Computed values

AuCu5I6 (gold copper iodide) (space group P3m1, trigonal)
functional: r²SCAN+D3(BJ)
calculated bandgap: 1.3 eV

Na2AgI3 (sodium silver iodide) (space group P-3m1, trigonal), +1.6% biaxial strain in the (0001) plane
functional: PBEsol
cell parameter a: 4.493 Å
c lattice constant: 10.66 Å
calculated density: 4.763 g/cc
mean nearest-neighbour distance: 3.115 Å
minimum distance from I to its nearest neighbors: 3.040 Å
d_max from I to its first coordination shell: 3.208 Å

Zr4Cr3N7 (zirconium chromium nitride) (space group C2/m, monoclinic)
functional: LDA
DOS within ~0.4 eV of EF: 0.348 states/eV per atom
spin polarization near the Fermi level: 7.27 %
largest local magnetic moment (spin contribution): 2.825 μB

HfSiO4 (space group F-43m)
functional: r²SCAN+D3(BJ)-ATM
volume: 23 Å3/atom
lab value: HfSiO4 (I41/amd): volume = 10.73 Å³/atom (diffraction)